DFT results

compound  space group  case  experiment  method  result
SrAs2O6  P-31m, #162  -  -  HSE06 hybrid DFT  calculated band gap 5.59 eV
NiAlO2  R-3m, #166  -  -  r2SCAN+U  density 4.98 g/cm³; states at Fermi level 0.209 per eV per atom
potassium dodecahydro-closo-dodecaborate (K2B12H12)  Fm-3, #202  -  -  r2SCAN+rVV10  formation energy -0.40 eV per atom
GaSbO4  P2/c  no spin  -  r2SCAN+rVV10  calculated least direct gap 2.30 eV
cesium auride (CsAu)  P6_3/mmc, #194  -  -  r2SCAN meta-GGA  net magnetic moment 0.00 μB per atom
ThIr  Cmcm  -  -  r2SCAN meta-GGA  formation energy -1.09 eV per atom
Fe2SnBr8  C2/m, #12  -  -  r2SCAN+U+rVV10  largest atomic moment 3.84 μB; magnetisation 0.00 T; lead of parallel spins over the best other order -21 meV per magnetic atom
Bi2Ge2PoTe4  R3m, #160  -  -  r2SCAN+D4, harmonic  lowest optical phonon at Γ (negative if imaginary) by r2SCAN 23 cm⁻¹; highest phonon at Γ without the LO shift by r2SCAN 176 cm⁻¹; lowest phonon among the waves that double the cell (negative if imaginary) by r2SCAN 10 cm⁻¹; most imaginary phonon (negative, or 0 if there is none) by r2SCAN 0 cm⁻¹; top of the phonon spectrum by r2SCAN 176 cm⁻¹; mean phonon frequency by r2SCAN 84 cm⁻¹
lithium hexafluoroplumbate (Li2PbF6)  P-31m, #162  element: Pb  -  r2SCAN, harmonic  root-mean-square displacement of Pb along one axis at 298 K by r2SCAN 0.078 Å
CALYO (CaYAlO4)  I4mm, #107  -  -  r2SCAN, harmonic  lowest optical phonon at Γ (negative if imaginary) by r2SCAN 128 cm⁻¹; highest phonon at Γ without the LO shift by r2SCAN 810 cm⁻¹; lowest phonon among the waves that double the cell (negative if imaginary) by r2SCAN -97 cm⁻¹; most imaginary phonon (negative, or 0 if there is none) by r2SCAN -97 cm⁻¹; top of the phonon spectrum by r2SCAN 873 cm⁻¹
AuAsTe  Pca2_1, #29  -  -  r2SCAN+D4  calculated excess of a free layer's least direct gap over its band gap 0.20 eV; depth of a free layer's highest filled level below the vacuum's 5.14 eV; step in the vacuum level across a free layer 0.31 eV; calculated excess of a free layer's band gap over the crystal's 0.77 eV; net moment of a free layer 0 μB per nm²
YNiMn2O6  Immm, #71  transition: Curie  -  PBE force theorem  Curie-Weiss temperature by the force theorem -91 K
WICl  P1, #1  without spin polarization  -  r2SCAN+rVV10  calculated least direct gap 2.09 eV
Cs2HgSnTe4  I-42m  -  -  r2SCAN+rVV10  shear modulus 10 GPa; Young's modulus 26 GPa
Cs2SrSnI6  Fm-3m, #225  -  -  r2SCAN+rVV10  volume 49.5 Å³ per atom
Li2FeF6  P42/mnm  -  -  r2SCAN+U  formation energy -2.62 eV per atom
CsCo2As2  I4/mmm, #139  -  -  r2SCAN+rVV10  net magnetic moment 0.00 μB per atom
α-MnAs  P63/mmc  -  bulk modulus 28.8 GPa (single crystal, Reuss value from compliances measured by Dörfler and Bärner)  r2SCAN meta-GGA  bulk modulus 70 GPa
LuCuSi  P6_3/mmc, #194  -  volume 17.33 Å³/atom (diffraction)  r2SCAN meta-GGA  volume 17.4 Å³ per atom
TiNbCo4Al2  R-3m  -  -  r2SCAN meta-GGA  largest atomic moment 1.06 μB; magnetisation 0.35 T; size of the spin polarisation at Fermi level 100 %; lead of parallel spins over the best other order 13 meV per magnetic atom
Li3SbS4  P3121  -  -  r2SCAN meta-GGA  volume 21.7 Å³ per atom
Mg2NiMn3O8  Cm, #8  -  -  r2SCAN meta-GGA  volume 10.3 Å³ per atom
W5P4  I4/m  -  -  DFT (PBE)  density 12.12 g/cm³; energy above competing phases 21 meV/atom; cohesive energy 6.56 eV/atom; states at Fermi level 0.34 per eV per atom
Ni6Be3Si2  R-3m, #166  -  -  r2SCAN meta-GGA  density 6.81 g/cm³; energy above competing phases 28 meV/atom; cohesive energy 4.90 eV/atom; states at Fermi level 0.54 per eV per atom